Simulation summary

* orthorhombic Pb3Ge5 in C222: SevenNet-l3i5 (machine-learned potential) volume per atom 24.8 Å^3/atom
* monoclinic CaZrPd4P4 in C2/m: r2SCAN minimum first-shell distance around Ca 3.088 angstrom, largest Ca–ligand distance in the first coordination shell 3.218 angstrom
* WMoTe4 in P-6m2: LDA E_f -0.20 eV per atom
* triclinic NaNiO2 in P-1: PBEsol net spin moment 0.00 Bohr magnetons per atom
* cubic Ag4I3Cl in Pm-3m: HSE06 calculated E_g (direct) 3.182 eV
* cubic FePd in Pm-3m: PBE (remark: not the ground state) maximum local spin moment 3.090 μ_B; vs experiment: FePd (CuAu (L1_0) type, ordered, P4/mmm): ordered moment = 2.9 μB (for Fe, extrapolated to 0 K, neutron diffraction and magnetization)
* DyMn4Co3O12 in Im-3: PBE+U lattice parameter along the a axis 7.427 angstrom
* delta-NbN, on the lattice of ZrN: PBEsol C44 72.38 GPa, Poisson's ratio from the Hill-averaged bulk and shear moduli 0.280, longitudinal sound speed in the polycrystalline material 6.550 km s⁻¹, shear sound speed (polycrystalline) 3.619 km s⁻¹, elastic Debye temperature θ_D 527.2 K; vs experiment: unstrained NbN (Fm-3m): C44 = 117 GPa (295 K, neutron scattering), Poisson's ratio = 0.26 (sound velocity), Debye temperature = 363 K (calorimetric, heat capacity); unstrained NbN (hexagonal epsilon-NbN, P63/mmc): longitudinal speed of sound = 8.77 km/s (ceramic, 300 K, ultrasonic interferometry), transverse speed of sound = 4.91 km/s (ceramic, 300 K, ultrasonic interferometry)
* monoclinic Hf2ZrTiO8 in Cm, -2% biaxial strain in the (010) plane: SevenNet-0 (machine-learned potential) volume per atom 13.5 Å^3/atom
* monoclinic Hg3S2Te in C2, C2 order with 13% unlike pairs: PBE+D3(BJ) energy difference ΔE with respect to the C2 arrangement having 27% dissimilar-atom pairs -3.047 meV/atom
* orthorhombic VCr3C4 in Pmmm: PBE+rVV10L density of states within about 0.2 eV of the Fermi energy 0.926 states/eV per atom, near-E_F spin polarization 39.80 %, maximum local spin moment 1.262 μ_B
* tetragonal Mn3NiN in P-4m2: MACE-MPA-0 (machine-learned potential) (remark: doubtful) volume per atom 10.6 Å^3/atom; vs experiment: Mn3NiN (Pm-3m): volume = 11.74 Å³/atom (diffraction)
* FeB4 in Pnnm, at 7.5 GPa: PBE density of states within about 0.2 eV of the Fermi energy 0.328 states/eV per atom
* C in Fd-3m: revTPSS G_H 520.3 GPa, VRH-averaged elastic modulus E 1120 GPa, C11 1052 GPa, C12 135.7 GPa, C44 566.5 GPa; vs experiment: shear modulus = 534.3 GPa (diamond, Brillouin scattering), Young's modulus = 1200 GPa (diamond, 298 K), C11 = 1076 GPa (diamond, single crystal, 298 K, adiabatic), C12 = 125 GPa (diamond, 300 K), C44 = 576.6 GPa (diamond, single crystal, natural isotopic composition, 1.1% 13C, Brillouin scattering)
* SiSn in P3m1, +3% biaxial strain in the (0001) plane, other dimensions held: MACE-MPA-0 (machine-learned potential) E_strain 18.18 meV/atom, direction-averaged in-plane stress σ_ip (positive for tension) 3.279 GPa
* tetragonal HfO2, -1.5% biaxial strain in the (001) plane, other dimensions held: SCAN (remark: doubtful) hole effective mass m_h* harmonically averaged over directions 1.206 m0